Computed values

B2 CuPd in Pm-3m by PBEsol => resistivity ρ at 300 K 4.4 micro-ohm cm; vs experiment: resistivity = 5.48 μΩ cm (polycrystal, 295 K, resistometry)